Calculated properties

PBEsol run on rock-salt ScBi (Fm-3m) finished: elastic tensor component C44 = 21.39 GPa, isotropic Poisson ratio (VRH) = 0.279, polycrystalline longitudinal elastic wave velocity v_l = 3.702 km s⁻¹, polycrystalline transverse sound velocity = 2.050 km s⁻¹, Debye temperature derived from elastic moduli = 228.9 K
PBE run on tetragonal IrPtNiAl3 (P4mm, #99) finished: electronic density of states near the Fermi level (within about 0.2 eV) = 0.323 states/eV per atom
r2SCAN run on trigonal RuIrPtCu (P3m1, #156) finished: electronic density of states near the Fermi level (within about 0.2 eV) = 0.968 states/eV per atom, average Fermi velocity = 4.244 10⁵ m/s, Voigt–Reuss–Hill shear modulus = 102.5 GPa, Hill-averaged Young's modulus = 272.7 GPa, elastic tensor component C11 = 490.4 GPa, elastic tensor component C12 = 178.8 GPa
PBEsol run on monoclinic ordered CdTe0.25Se0.75 (Cm, #8) finished: theoretical VBM–CBM gap = 0.31 eV
r2SCAN run on fluorite-type CoSi2, +1% [110] uniaxial strain finished: volume per atom = 12.6 Å³ per atom; vs experiment: unstrained CoSi2 (Fm-3m): volume = 12.87 Å³/atom (diffraction)
PBEsol run on ScAuAl (P63mc) finished: volume per atom = 17.9 Å³ per atom
PET-OMat-S (machine-learned potential) run on trigonal AgCuGa (P3m1, #156) (remark: without LO-TO splitting) finished: top zone-centre optical mode = 191 1/cm
PBE run on fluorite CaF2, (001) plane strained biaxially by -1.5%, remaining dimensions unchanged finished: m_h* (harmonic average over directions) = 1.969 m_0, E_strain = 3.993 meV per atom, mean in-plane normal stress in the tension-positive convention = -3.112 GPa
PBEsol run on tetragonal ordered Ga0.75Al0.25Sb (P-4m2, #115) (remark: without LO-TO splitting) finished: top zone-centre optical mode = 329 1/cm
PW91 run on CaC2-I (I4/mmm, #139), -1.5% [110] uniaxial strain finished: volume per atom = 15.9 Å³ per atom; vs experiment: unstrained CaC2 (P-1): volume = 16.32 Å³/atom (diffraction)
r2SCAN run on B2 CoAl finished: ab-plane electron-phonon resistivity at 300 K = 3.474 micro-ohm cm, ρ_c (phonon-limited, 300 K) = 3.470 micro-ohm cm, EPC constant λ = 0.056, electron mean free path at 300 K = 86.05 nm; vs experiment: resistivity = 16.6 μΩ cm, resistivity = 14 μΩ cm (295 K)
PBE+D3(BJ) run on NaH (Fm-3m) finished: volume per atom = 13.2 Å³ per atom; vs experiment: volume = 14.53 Å³/atom (diffraction)
r2SCAN run on T2-MgAl2C2 (P-3m1) finished: effective mass of electrons = 0.35 m_0
PBEsol run on hexagonal SiC (P-6m2, #187) finished: volume per atom = 8.9 Å³ per atom; vs experiment: SiC (R3m): volume = 10.36 Å³/atom (diffraction)
rSCAN run on α-Zr (P63/mmc) finished: electronic density of states near the Fermi level (within about 0.2 eV) = 0.853 states/eV per atom, average Fermi velocity = 3.784 10⁵ m/s
r²SCAN+D3(BJ) run on rock salt SrO (Fm-3m, #225) finished: ΔH_f = -3.08 eV atom⁻¹; vs experiment: formation enthalpy = -592 kJ/mol (NaCl type, 298 K)
PBEsol run on WC-type MoP, (10-10) plane strained biaxially by +3% finished: theoretical VBM–CBM gap = 0.00 eV; vs experiment: unstrained MoP (P-6m2): band gap = 0 eV (a metal, no gap)
PET-OMAD-S (machine-learned potential) run on tetragonal ordered Cd0.5Zn0.5O (P-4m2, #115) finished: Voigt–Reuss–Hill shear modulus = 24.37 GPa, Hill-averaged Young's modulus = 68.53 GPa, elastic tensor component C11 = 166.7 GPa, elastic tensor component C12 = 80.64 GPa, elastic tensor component C13 = 115.0 GPa, elastic tensor component C33 = 144.0 GPa
revPBE+D3(BJ) run on trigonal CaAlSiH (P3m1, #156), (0001) plane strained biaxially by -3% finished: effective mass of electrons = 0.34 m_0
PBEsol run on hcp Hf (P63/mmc, #194), under 6 GPa finished: electronic density of states near the Fermi level (within about 0.2 eV) = 0.776 states/eV per atom, average Fermi velocity = 3.509 10⁵ m/s, Voigt–Reuss–Hill shear modulus = 58.40 GPa, Hill-averaged Young's modulus = 153.1 GPa, elastic tensor component C11 = 215.9 GPa, elastic tensor component C12 = 92.23 GPa; vs experiment: Hf (P63/mmc) at ambient pressure: Young's modulus = 141 GPa (293 K), C12 = 77.2 GPa (single crystal, 298 K); Hf (hcp, P63/mmc) at ambient pressure: shear modulus = 56 GPa, C11 = 185.9 GPa (single crystal, 173 K, contains 4.1 mass% Zr)
r2SCAN run on wurtzite ZnO finished: theoretical lowest direct band-gap energy E_dir = 1.235 eV; vs experiment: band gap = 3.37 eV (wurtzite)
PBEsol run on tetragonal TiWN (I41md, #109) finished: min. optical phonon freq. at Γ (imag. as negative) = 122.8 1/cm, ab-plane electron-phonon resistivity at 300 K = 35.47 micro-ohm cm, ρ_c (phonon-limited, 300 K) = 54.23 micro-ohm cm, EPC constant λ = 0.463, electron mean free path at 300 K = 3.831 nm
PBEsol run on trigonal SrSn2Sb2 (P-3m1, #164), in the SrZn2Sb2 lattice finished: electronic density of states near the Fermi level (within about 0.2 eV) = 0.388 states/eV per atom, direction-averaged Drude plasma frequency = 4.209 eV, ω_p (basal plane) = 3.689 eV, Drude plasma energy ħω_p along the c axis = 5.092 eV, ρ_0λ averaged over transport directions = 20.48 10⁻¹⁶ Ω m², in-plane ρ_0 × λ (⊥ c) = 25.52 10⁻¹⁶ Ω m²
SevenNet-0 (machine-learned potential) run on tetragonal B2NP (I-42d, #122), (110) plane strained biaxially by +1.5% finished: E_strain = 3.718 meV per atom, mean in-plane normal stress in the tension-positive convention = 4.644 GPa